Computed values

PbCdCu2O4 (space group P4mm, No. 99) / rev-vdW-DF2 / density of states within about 0.2 eV of the Fermi energy 0.285 states/eV per atom
Sb2AlP2As (space group I-4m2) / r2SCAN / density of states within about 0.2 eV of the Fermi energy 0.229 states/eV per atom
MoTaS4 (space group P-6m2, No. 187), -3.6% biaxial strain in (0001), no Poisson relaxation / LDA / density of states within about 0.2 eV of the Fermi energy 0.395 states/eV per atom
HfVS2Se2, two-dimensional (2D) nanosheet, uniaxially strained by +2% along a shortest lattice vector / PBEsol / density of states within about 0.2 eV of the Fermi energy 0.514 states/eV per atom / spin polarization near E_F 81.28 % / maximum local spin moment 1.077 μB / ΔE vs. the undeformed cell 2.812 meV atom⁻¹ / σ_2D (uniaxial, tensile positive) 1.347 N/m
NbVCN (space group R3m, No. 160), under biaxial strain of -1.6% in the (0001) plane / r²SCAN+rVV10 / density of states within about 0.2 eV of the Fermi energy 0.405 states/eV per atom / Fermi-surface average of v_F 4.806 10⁵ m/s
L12 Al3Ti / PBEsol / density of states within about 0.2 eV of the Fermi energy 0.583 states/eV per atom / Hill-averaged shear modulus G_H 74.34 GPa / polycrystalline Young's modulus (Hill) 182.8 GPa / stiffness matrix element C11 196.7 GPa / stiffness matrix element C12 70.78 GPa / stiffness matrix element C44 83.08 GPa; vs observed: Al3Ti (DO_22, I4/mmm): Young's modulus 216 GPa (298 K); Al3Ti (tI8, I4/mmm): shear modulus 93 GPa (polycrystal, average of single-crystal constants)
L12 ZrAl3 (space group Pm-3m) / PBE / density of states within about 0.2 eV of the Fermi energy 0.457 states/eV per atom / Fermi-surface average of v_F 7.057 10⁵ m/s / Hill-averaged shear modulus G_H 65.85 GPa / polycrystalline Young's modulus (Hill) 162.9 GPa / stiffness matrix element C11 178.1 GPa / stiffness matrix element C12 65.57 GPa; vs observed: ZrAl3 (I4/mmm): Young's modulus 200 GPa (295 K, Berkovich nanoindentation)
SnGe (space group P63mc, No. 186) / MS2 / density of states within about 0.2 eV of the Fermi energy 0.024 states/eV per atom
Ti3ZrSi3Ge (space group Pm, No. 6), under biaxial strain of +0.75% in the (010) plane / PBE / density of states within about 0.2 eV of the Fermi energy 0.310 states/eV per atom / ΔE vs. the undeformed cell 1.467 meV atom⁻¹ / average in-plane normal stress (+ tensile, − compressive) 1.826 GPa
PbTaS2 (space group P63/mmc, No. 194) / PBEsol (remark: doubtful) / density of states within about 0.2 eV of the Fermi energy 0.371 states/eV per atom
GaPd3Pb2 (space group R-3m, No. 166) / PBE / density of states within about 0.2 eV of the Fermi energy 0.590 states/eV per atom
Ni3CoGeSi3 (space group Pm, No. 6), under biaxial strain of -1% in the (001) plane / PBEsol (remark: doubtful: the average over energy may be far from the value at the Fermi level itself, and can even change the other way) / density of states within about 0.2 eV of the Fermi energy 0.281 states/eV per atom
LiSi (space group Immm, No. 71) / PBEsol / density of states within about 0.2 eV of the Fermi energy 0.187 states/eV per atom / Fermi-surface average of v_F 6.672 10⁵ m/s
Al4Ni2CoRu (space group R-3m, No. 166), under biaxial strain of +1.6% in the (0001) plane / PBE / density of states within about 0.2 eV of the Fermi energy 0.469 states/eV per atom / spin polarization near E_F 11.13 % / maximum local spin moment 0.796 μB / ΔE vs. the undeformed cell 6.812 meV atom⁻¹ / average in-plane normal stress (+ tensile, − compressive) 5.566 GPa
alpha-Zr / r2SCAN / density of states within about 0.2 eV of the Fermi energy 0.849 states/eV per atom / Fermi-surface average of v_F 3.761 10⁵ m/s
Sn4Cu3Pt (space group P2/m, No. 10) / LDA / density of states within about 0.2 eV of the Fermi energy 0.322 states/eV per atom
Sc4Se3S (space group Pm-3m, No. 221) / PBE (remark: doubtful) / density of states within about 0.2 eV of the Fermi energy 0.564 states/eV per atom
GeSi3C3Sn (space group P3m1, No. 156), pressure: 1.5 GPa / rev-vdW-DF2 / density of states within about 0.2 eV of the Fermi energy 0.223 states/eV per atom
Pt2Se3Te (space group P3m1) / PBE+D3(BJ) / density of states within about 0.2 eV of the Fermi energy 0.312 states/eV per atom / Drude plasma energy ħω_p averaged over directions 3.453 eV / unscreened plasma energy in the basal plane 3.625 eV / Drude plasma frequency for light polarized along c 3.080 eV / orientation-averaged ρλ product 23.52 10⁻¹⁶ Ω m² / product of resistivity and electron mean free path in the ab plane 22.08 10⁻¹⁶ Ω m²
Nb3TaN4 (space group R-3m, No. 166), pressure: 3 GPa / r2SCAN / density of states within about 0.2 eV of the Fermi energy 0.432 states/eV per atom
SnSTe (space group R3m, No. 160) / PBE / density of states within about 0.2 eV of the Fermi energy 0.617 states/eV per atom / Fermi-surface average of v_F 6.349 10⁵ m/s
RhLaGe3 (space group I4mm, No. 107) / AM05 / density of states within about 0.2 eV of the Fermi energy 0.338 states/eV per atom
fcc In / PBE / density of states within about 0.2 eV of the Fermi energy 0.475 states/eV per atom / Fermi-surface average of v_F 13.90 10⁵ m/s
Ni4PtCu2Fe (space group P4mm, No. 99) / r2SCAN / density of states within about 0.2 eV of the Fermi energy 0.835 states/eV per atom / spin polarization near E_F -53.76 % / maximum local spin moment 3.175 μB
B2 FeRh (space group Pm-3m), -3% biaxial strain in the (001) plane / r2SCAN / density of states within about 0.2 eV of the Fermi energy 0.761 states/eV per atom / Fermi-surface average of v_F 3.464 10⁵ m/s / spin polarization near E_F -75.46 % / maximum local spin moment 3.355 μB / ΔE vs. the undeformed cell 19.94 meV atom⁻¹ / average in-plane normal stress (+ tensile, − compressive) -7.509 GPa; vs observed: unstrained FeRh (CsCl type, Pm-3m): ordered moment 3.2 μB (for Fe, ferromagnetic phase, above transition, neutron diffraction)
CuO (space group P42/mmc), +0.75% biaxial strain in the (001) plane / PBEsol / density of states within about 0.2 eV of the Fermi energy 0.557 states/eV per atom / Fermi-surface average of v_F 2.974 10⁵ m/s
WNb (space group R-3m, No. 166) / PBEsol / density of states within about 0.2 eV of the Fermi energy 1.163 states/eV per atom / Fermi-surface average of v_F 4.931 10⁵ m/s
TiNiGe2 (space group Pmn21), -0.75% biaxial strain in the (001) plane / PBEsol / density of states within about 0.2 eV of the Fermi energy 0.420 states/eV per atom / ΔE vs. the undeformed cell 1.398 meV atom⁻¹ / average in-plane normal stress (+ tensile, − compressive) -2.000 GPa
NbSnBa2O6 (space group P4/mmm, No. 123) / PBEsol (remark: doubtful) / density of states within about 0.2 eV of the Fermi energy 0.248 states/eV per atom
Ca2SbTaO6 (space group P4/mmm) / r2SCAN / density of states within about 0.2 eV of the Fermi energy 0.175 states/eV per atom
ZrTiCrN3 (space group Imm2, No. 44), under biaxial strain of +2% in the (001) plane / PBE / density of states within about 0.2 eV of the Fermi energy 0.360 states/eV per atom / spin polarization near E_F -21.01 % / maximum local spin moment 2.196 μB / ΔE vs. the undeformed cell 11.35 meV atom⁻¹ / average in-plane normal stress (+ tensile, − compressive) 8.722 GPa
Mg2PtAg (space group P4/mmm), +5.4% shear strain between [100] and [001] / TPSS / density of states within about 0.2 eV of the Fermi energy 0.330 states/eV per atom / Fermi-surface average of v_F 7.933 10⁵ m/s